r2SCAN+rVV10 on rescaled PBEsol geometries run on Rh (110) surface in Fm-3m, non-reconstructed (remark: not checked against measurements) finished: workfunction = 4.63 eV [observed: work function 4.8 eV ((110) face)]
PBEsol run on Pt in Fm-3m, (7 -1 1) free surface, unreconstructed (100) vicinal (remark: not checked against measurements) finished: workfunction = 5.74 eV